Simulation summary

With HSE06, we obtain for strontium on the barium site (Sr_Ba) in Ruddlesden-Popper Ba2SnO4 in I4/mmm, tetragonal (on 1 of 10 sublattice sites) a ΔE_sub of 0.04 eV.
Calculations on the (11-20) surface of Ga3Al2P2Sb3 in R3m (6.2 Å film) with LDA (remark: doubtful: it includes the strain energy of another functional's geometry) yield an E_surf of 0.73 J/m^2.
With PBEsol, we obtain for zinc on the germanium site (Zn_Ge) in β-MoGe2 in I4/mmm, tetragonal (on 1 of 18 sublattice sites) (remark: doubtful: the average over energy may be far from the value at the Fermi level itself, and can even change the other way) a density of states within about 0.4 eV of the Fermi energy of 0.316 states/eV per atom.
Calculations on sulfur on the selenium site (S_Se) (site 5 of 6) in W2Se3Te in P1, triclinic (on 1 of 12 sublattice sites) with DD-r2SCANH yield a calculated largest energy gap near the Fermi level of 1.351 eV and a calculated E_LUMO − E_HOMO of 1.351 eV.
With optB88-vdW, we obtain for Sc3Rh2In4 in P-6, hexagonal a density of states within about 0.4 eV of the Fermi energy of 0.566 states/eV per atom.
Calculations on Hf4AuZnC2 in P-6m2 with PBEsol yield a density of states within about 0.2 eV of the Fermi energy of 0.605 states/eV per atom, an isotropic shear modulus μ (Hill approximation) of 76.45 GPa, an E_Hill of 195.8 GPa, a c11 of 278.6 GPa, a c12 of 96.95 GPa and a c13 of 84.98 GPa.
With PBEsol, we obtain for indium on the silicon site (In_Si) (next to 4 Si and 4 Zr) in ZrSi2 in C2/c, monoclinic (on 1 of 20 sublattice sites) a ΔE_sub of 0.81 eV.
With HSE06, we obtain for vanadium on the tantalum site (site 1 of 4) in Ta5Mo3 in I4mm, tetragonal (on 1 of 20 sublattice sites) (remark: doubtful: it includes the strain energy of another functional's geometry) a ΔE_sub of 0.37 eV.
Calculations on the (110) surface of Ni2Zr2Ge3 in Cmcm (7.6 Å film) with HSE06 yield a density of states within about 0.2 eV of the Fermi energy of 0.416 states/eV per atom.
With r2SCAN, we obtain for a neutral missing rhodium atom (v_Rh) in NiRh2Al3 in P-3m1, trigonal (36-atom host supercell) a density of states within about 0.4 eV of the Fermi energy of 0.449 states/eV per atom.
With r2SCAN+D3(BJ), we obtain for an atomically thin sheet of Ge3AsP2 in C2/m, monoclinic (1 layer thick) a cleavage energy Ecl of 0.33 J/m^2.
Calculations on LaInZnTeSe2 in Pm with TM yield a hole eff. mass (directional harmonic avg.) of 0.668 m_0.
Calculations on Ti10PdSb5 in C2, monoclinic with PBEsol yield a density of states within about 0.4 eV of the Fermi energy of 0.975 states/eV per atom.
With MACE-MPA-0 (machine-learned potential), we obtain for the (110) BaScAgS2Se surface in Cmcm, orthorhombic (film thickness 7.7 Å) an E_surf of 0.35 J/m^2.
With PBEsol, we obtain for the (010) In2Al2AsSb3 surface in P1, triclinic (film thickness 4.4 Å) a calculated energy gap of 1.33 eV.
With PBEsol, we obtain for Ta3NbMn2Ru6 in I4mm a volume of 14.8 Å³/atom.
With LDA, we obtain for the (100) Ti2BN surface in Cmcm, orthorhombic (film thickness 4.7 Å) (remark: doubtful: it includes the strain energy of another functional's geometry) an E_surf of 3.43 J/m^2.
Calculations on a neutral missing yttrium atom (v_Y) (next to 2 Pd and 6 Rh) in Y6Rh5Pd in Cmmm, orthorhombic (36-atom host supercell) with r2SCAN yield a density of states within about 0.4 eV of the Fermi energy of 0.475 states/eV per atom.
Calculations on neutral antimony on the tin site (Sb_Sn) in Pd3AuSn2Sb6 in R-3, rhombohedral (24-atom host supercell) with HSE06 yield a density of states within about 0.4 eV of the Fermi energy of 0.342 states/eV per atom.
In the lab, GaAl2N3 (alloy, P63mc) shows a band gap of 4.87 eV (film, optical transmittance and reflectance). With DD-r2SCANH, we obtain for P substituting for N (next to 2 Al and 2 Ga) in GaAl2N3 in P31m (1 in 18) a calculated largest energy gap near the Fermi level of 4.442 eV and a calculated E_LUMO − E_HOMO of 4.442 eV.
With OFR2, we obtain for Y2RuIn3 in P6_3/mmc, hexagonal (remark: doubtful: it includes the strain energy of another functional's geometry) an E_f of -0.45 eV/atom.
Calculations on the (010) Ag5In4 surface in P-1, triclinic (film thickness 9.1 Å) with LDA yield a work function of 4.44 eV.
With r2SCAN, we obtain for copper on the mercury site (Cu_Hg) in HgMgSeTe in R3m, rhombohedral (on 1 of 7 sublattice sites) a calculated largest energy gap near the Fermi level of 0.279 eV and a calculated E_LUMO − E_HOMO of 0.000 eV.
Calculations on the (100) Hg4ZnS5 surface in I-4m2, tetragonal (film thickness 4.1 Å) with r2SCAN (remark: doubtful: it includes the strain energy of another functional's geometry) yield an E_surf of 0.22 J/m^2.